Calculations on Mo3As4 (C2/m) with r2SCAN yield a cell volume per atom of 17.5 Å³ per atom.
Calculations on LuMo2CN2 (P63/mmc) with r2SCAN yield a cell volume per atom of 10.9 Å³ per atom.
With r2SCAN, we obtain for LaScO3 (Imma) a cell volume per atom of 13.3 Å³ per atom. Experiment gives LaScO3 (Pnma) a volume of 13.31 Å³/atom (diffraction).
With PBE, we obtain for D0a NbNi3 a cell volume per atom of 12.4 Å³ per atom. In the lab, it shows a volume of 12.32 Å³/atom (diffraction).
With r2SCAN, we obtain for Ba3GeO5 (P4/ncc) a cell volume per atom of 17.5 Å³ per atom.
Calculations on MgGeO3 ilmenite with r2SCAN yield a cell volume per atom of 9.7 Å³ per atom. In the lab, it shows a volume of 9.67 Å³/atom (diffraction).
Calculations on LiAcRh4 (P-6m2) with r2SCAN yield a cell volume per atom of 17.5 Å³ per atom.
Calculations on LaRh2In (Fm-3m) with PBE yield a cell volume per atom of 20.0 Å³ per atom.
Calculations on hexagonal InGaO3 (P63/mmc) with r2SCAN+rVV10 yield a cell volume per atom of 11.4 Å³ per atom. In the lab, it shows a volume of 11.42 Å³/atom (diffraction).
Calculations on ThSiTe (P-3m1) with r2SCAN+rVV10 yield a cell volume per atom of 28.7 Å³ per atom.
With r2SCAN, we obtain for Cu2ZnSiO4 (C2/c) a cell volume per atom of 10.2 Å³ per atom.
Calculations on LaGa2 (P4/nmm) with PBE yield a cell volume per atom of 24.3 Å³ per atom. Experiment gives LaGa2 (P6/mmm) a volume of 23.79 Å³/atom (diffraction).
With r2SCAN+rVV10, we obtain for Na2SnTeO6 (R3) a cell volume per atom of 12.8 Å³ per atom. Measurements on Na2SnTeO6 (P21/c) find a volume of 11.35 Å³/atom (diffraction).
Calculations on PdAgGe (P-62m) with PBEsol yield a cell volume per atom of 16.0 Å³ per atom.
With r2SCAN+rVV10, we obtain for Cs2LiScBr6 (P-3m1) a cell volume per atom of 31.7 Å³ per atom.
With r2SCAN, we obtain for Ba4PtO6 (R-3c) a cell volume per atom of 17.5 Å³ per atom. In experiments on it, the volume is 17.26 Å³/atom (diffraction).